Simulation summary

compound	space group	case	theory	remark	result	experiment
MgLa2SiO6	R-3, rhombohedral	-	LDA+U	-	directionally averaged hole effective mass (harmonic mean) 1.755 m₀; GH 48.96 GPa; Young's modulus (Voigt–Reuss–Hill average) 135.3 GPa; elastic stiffness coefficient c11 263.2 GPa; elastic stiffness coefficient c12 187.0 GPa	-
TiWAu	P-3m1, trigonal	-	PET-OMAD-S (machine-learned potential)	-	lowest optical-branch frequency at the BZ center (negative for an imaginary mode) 79.15 1/cm	-
CuGaZn	P4/nmm	-	PET-MAD-S 1.6 (machine-learned potential)	-	lowest optical-branch frequency at the BZ center (negative for an imaginary mode) 74.37 1/cm	-
Y3Sc2InN6	Cmmm, orthorhombic	-	r2SCAN meta-GGA	-	transverse acoustic velocity vT in polycrystalline form 4.716 km s⁻¹; Debye temperature derived from elastic moduli 653.6 K	-
CsScSe2	R3m	-	PET-OMat-S (machine-learned potential)	-	elastic stiffness coefficient c44 19.25 GPa; Poisson's ratio (Voigt–Reuss–Hill average) 0.261; longitudinal acoustic velocity (polycrystalline average) 3.746 km s⁻¹; transverse acoustic velocity vT in polycrystalline form 2.130 km s⁻¹; Debye temperature derived from elastic moduli 227.3 K	-
SrCaRh4Sn4	Cmmm	+1.5% uniaxial strain along [001]	TM	-	density of electronic states g(E) within roughly 0.2 eV on either side of the Fermi level 0.432 states/eV per atom	-
Al2SSe2	Cc, monoclinic	-1% biaxial strain in the (010) plane	DD-r²SCANH	-	theoretical energy gap 4.47 eV	-
FrTl2NbS4	I-42m, tetragonal	+1.6% uniaxial strain along [110], other dimensions held	DFT (PBEsol)	-	lowest optical-branch frequency at the BZ center (negative for an imaginary mode) 25.85 1/cm; mean clamped-ion dielectric constant 5.742; static refractive index n(0) averaged over directions 2.396	-
Zn2SnSiP4	I-4	-	PET-MAD-S 1.6 (machine-learned potential)	-	atomic volume 20.7 A^3/atom	-
Hf4LiCu	Cmmm, orthorhombic	-	HSE06 hybrid DFT	-	density of electronic states g(E) within roughly 0.2 eV on either side of the Fermi level 0.482 states/eV per atom	-
ZnCd2Se3	P3m1	-3% uniaxial strain along [0001]	r2SCAN meta-GGA	-	theoretical energy gap 1.18 eV	unstrained ZnCd2Se3 (alloy, P63mc): band gap = 1.99 eV (295 K, photoluminescence)
CuO	P4_2/mmc, tetragonal	-	DFT (PBEsol)	-	lowest optical-branch frequency at the BZ center (negative for an imaginary mode) 175.6 1/cm	-
LiScAuTl	F-43m, cubic	-	GW (G₀W₀@r²SCAN)	-	theoretical energy gap 0.26 eV	-
InAu2AsS4	P1	on the lattice of InAu2AsSe4	r2SCAN meta-GGA	-	theoretical direct band gap 1.910 eV	-
Al3NP2	P-4m2, tetragonal	-	PET-MAD-S 1.6 (machine-learned potential)	without LO-TO splitting	highest optical phonon frequency at Γ 618 1/cm	-
AlGa5Te6	Cm, monoclinic	-	HSE06+D3(BJ)	doubtful: it includes the strain energy of another functional's geometry	formation energy referenced to the C2/m phases of GaTe and AlTe -2.140 meV atom⁻¹	-